Computed values

DFT (LDA) predicts that potassium zinc arsenide (K4ZnAs2) (R-3m) (+1% isotropic strain within the (0001) plane) (remark: without LO-TO splitting) has a highest zone-center phonon frequency of 336 cm-1. As measured, unstrained TiCoSb (half-Heusler, F-43m) has a highest zone-centre phonon of 264 cm⁻¹ (300 K, Raman spectroscopy). DFT-PBEsol predicts that half-Heusler TiCoSb (F-43m) (+2.4% isotropic strain within the (001) plane) (remark: without LO-TO splitting) has a highest zone-center phonon frequency of 263 cm-1. optB86b-vdW predicts that BeCdSSe (P3m1) (remark: without LO-TO splitting) has a highest zone-center phonon frequency of 506 cm-1. DFT (LDA) predicts that B2 MgAg (Pm-3m) (at 2.5 GPa) (remark: without LO-TO splitting) has a highest zone-center phonon frequency of 228 cm-1. PET-OMat-S (machine-learned potential) predicts that the Li-Zr compound Li5Zr2 (R-3m) (remark: without LO-TO splitting) has a highest zone-center phonon frequency of 411 cm-1. SevenNet-l3i5 (machine-learned potential) gives the W-Ir-Cu compound W2IrCu (Pmm2) (remark: without LO-TO splitting) a highest zone-center phonon frequency of 223 cm-1. DFT-PBEsol predicts that half-Heusler TiPtGe (F-43m) (remark: without LO-TO splitting) has a highest zone-center phonon frequency of 248 cm-1. DFT-PBEsol predicts that antifluorite Rb2S (Fm-3m) (remark: without LO-TO splitting) has a highest zone-center phonon frequency of 147 cm-1. DFT-PBEsol predicts that Heusler TiCu2In (Fm-3m) (remark: without LO-TO splitting) has a highest zone-center phonon frequency of 218 cm-1. PET-OMAD-S (machine-learned potential) gives potassium lithium selenide (KLiSe) (P4/nmm) (remark: without LO-TO splitting) a highest zone-center phonon frequency of 362 cm-1. DFT-PBE predicts that delafossite CuRhO2 (R-3m) (remark: without LO-TO splitting) has a highest zone-center phonon frequency of 654 cm-1. Measurements on BeTe (F-43m) find a highest zone-centre phonon of 461 cm⁻¹ (film, Raman scattering). DFT-PBEsol predicts that zincblende BeTe (remark: without LO-TO splitting) has a highest zone-center phonon frequency of 472 cm-1. DFT-PBEsol gives BaHI (P4/nmm) (remark: without LO-TO splitting) a highest zone-center phonon frequency of 800 cm-1. Measurements on unstrained CdTe (F-43m) find a highest zone-centre phonon of 141 cm⁻¹ (Raman scattering). Stillinger-Weber (force field) gives zinc-blende CdTe (F-43m) (+2% biaxial strain in the (001) plane, other dimensions held) (remark: without LO-TO splitting) a highest zone-center phonon frequency of 165 cm-1. In the lab, KMgF3 (Pm-3m) shows a highest zone-centre phonon of 457 cm⁻¹ (at room temperature, by far-infrared reflectivity, on a single crystal). DFT (r2SCAN) predicts that perovskite KMgF3 (Pm-3m) (remark: without LO-TO splitting) has a highest zone-center phonon frequency of 485 cm-1. DFT-PBEsol gives HfRuPtSi2 (I-4m2) (remark: without LO-TO splitting) a highest zone-center phonon frequency of 574 cm-1. DFT-PBEsol gives AlB2N2P (I-4m2) (remark: without LO-TO splitting) a highest zone-center phonon frequency of 938 cm-1. PET-MAD-S 1.6 (machine-learned potential) gives scandium aluminum arsenide (ScAlAs2) (P-4m2) (remark: without LO-TO splitting) a highest zone-center phonon frequency of 344 cm-1. In experiments on unstrained LiNO3 (R-3c), the highest zone-centre phonon is 1385 cm⁻¹ (single crystal, polarized Raman spectroscopy). DFT-PBEsol predicts that LiNO3 (R-3c) (+1.6% isotropic strain within the (0001) plane) (remark: without LO-TO splitting) has a highest zone-center phonon frequency of 1405 cm-1. DFT (r2SCAN) predicts that breithauptite (NiSb) (P63/mmc) (remark: without LO-TO splitting) has a highest zone-center phonon frequency of 258 cm-1. PET-OMAD-S (machine-learned potential) predicts that hafnium cobalt silicide (HfCo2Si2) (I4/mmm) (remark: without LO-TO splitting) has a highest zone-center phonon frequency of 528 cm-1. DFT-PBEsol predicts that scandium indium aluminum nitride (ScInAlN3) (P3m1) (remark: without LO-TO splitting) has a highest zone-center phonon frequency of 664 cm-1. vdW-DF-C09 gives rhombohedral NaN3 (initial space group R-3m) (remark: without LO-TO splitting) a highest zone-center phonon frequency of 2134 cm-1. DFT-PBEsol predicts that silver bismuth oxide (AgBiO2) (R-3m) (remark: without LO-TO splitting) has a highest zone-center phonon frequency of 359 cm-1.